DFT results

When KNaLi12S7 (P4/nmm) is calculated with HSE06, the computed energy gap is 4.29 eV.
When B4CTc3 (P6_3/mmc) is calculated with r2SCAN, the formation energy per atom is -0.31 eV per atom.
When CaIr2B2 (Fddd) is calculated with r2SCAN+rVV10, from the optical spectrum, the intraband plasma frequency is 2.52 eV.
We ran PBEsol on CsNaLi3Cl5 (Pm) and found that its ε_inf is 2.63, its lowest optical phonon frequency at Γ is 43 cm-1, its highest Γ-point phonon frequency including LO–TO splitting is 439 cm-1 and its mean polar phonon frequency is 113 cm-1.
When B6Co2Nb3 (C2/m) is calculated with r2SCAN, the density ρ is 7.35 g/cm3, the formation energy ΔEcp relative to the most competing phases is 4 meV atom⁻¹, the cohesion energy is 6.61 eV per atom and the DOS at EF is 0.36 per eV per atom.
When BiRhSc2 (Fm-3m) is calculated with r2SCAN, the magnetic moment per atom is 0.00 μ_B/atom.
When BiSe2Tl (R-3m) (gap: HSE06, wavelength: 589, thickness: 500) is calculated with r2SCAN with independent particles and HSE06's gap, where absorption reaches 1 per μm, the absorption onset (α = 1 μm⁻¹) is 1.11 eV.
We ran r2SCAN+rVV10 on KSr2SbS4 (Cm) and found that its V/N is 27.8 A^3/atom.
When shcherbinaite (O5V2) is calculated with r2SCAN, averaged at 300 K, the average hole effective mass is 3.17 mₑ.
We ran r2SCAN on AuSr (Pm-3m) and found that its V/N is 27.5 A^3/atom. When AuSr (P21/m) is measured, the volume is 29.10 Å³/atom (diffraction).
When Be2Cl6Mg (C2/m) is calculated with r2SCAN, the ε_inf is 2.81.
When AsCdP (I2_12_12_1) is calculated with r2SCAN+rVV10, the V/N is 23.4 A^3/atom.
We ran r2SCAN+rVV10 on Ba2Ge3Zn (Imm2) and found that its V/N is 27.1 A^3/atom.
We ran r2SCAN on LiSn (P2/m) and found that its shear modulus μ is 22 GPa and its Young's modulus (Y) is 55 GPa.
We ran r2SCAN, of the electrons alone, at long wavelengths on SrZnOS (P63mc) and found that its n is 2.095 and its birefringence is 0.176.
When PtTl (P6_3/mmc) is calculated with PBEsol, the 300 K nanowire resistivity for a square cross section 8 nm on a side is 20.4 μΩ·cm.
When Al3Cu (P4/mmm) is calculated with r2SCAN+rVV10, the density ρ is 4.13 g/cm3, the formation energy ΔEcp relative to the most competing phases is 57 meV atom⁻¹, the cohesion energy is 3.93 eV per atom and the DOS at EF is 0.29 per eV per atom.
We ran Boltzmann equation in r2SCAN+U on rutile F2Mn and found that its proportion of κ_lat due to intermode phonon tunnelling at 300 K (Boltzmann transport, r²SCAN+U) is 5 %, its κL,max/κL,min at 300 K from the r²SCAN+U phonon BTE is 1.45 and its mean fractional linewidth ⟨Γ/ω⟩ at T = 300 K from the r2SCAN+U phonon Boltzmann equation is 3.3 %.
We ran r2SCAN+rVV10 on NbTaTe4 (P2/m) (remark: the magnetic order is undecided) and found that its maximum on-site magnetic moment is 0.22 μ_B, its magnetization is 0.03 T, its magnitude of the spin polarization at the Fermi level is 2 % and its FM stabilisation energy against the most favourable competing order is 2 meV per magnetic atom.
When AlLi2Pt (F-43m) is calculated with r2SCAN, the phonon-limited resistivity at 300 K along the most conductive direction (r2SCAN) is 7.23 μΩ·cm, the ρ_max/ρ_min over crystal directions in r2SCAN is 1, the phonon-limited resistivity at 77 K from the Ziman formula (r2SCAN) is 1.03 μΩ·cm, the r2SCAN relative temperature coefficient of the electron-phonon resistivity, d(ln ρ)/dT, at 300 K is 0.39 % per K, the Drude relaxation time at 300 K (r2SCAN) is 11.8 fs and the ħω_p (r²SCAN) is 7.56 eV.
When BiSe2Ta (P-6m2) (wavelength: 633, thickness: 10) is calculated with r2SCAN+rVV10, the minimum plasma energy over polarizations is 1.79 eV, the reflectivity at 633 nm is 38 %, the −ε1/ε2 at 633 nm is 0.00, the L* colour parameter is 65, the a* is 7 and the b* (yellowness/blueness) is -10.
When B4C4Lu6O22 (P2_1/c) is calculated with r2SCAN, the formation energy ΔEcp relative to the most competing phases is 48 meV atom⁻¹.
When MgSiO3 (Pbca) is calculated with r2SCAN, the V/N is 10.4 A^3/atom. In experiments on it, the volume is 10.43 Å³/atom (diffraction).
When Dion–Jacobson layered perovskite CsLaNb2O7 is calculated with r2SCAN, the average electron effective mass is 0.57 mₑ.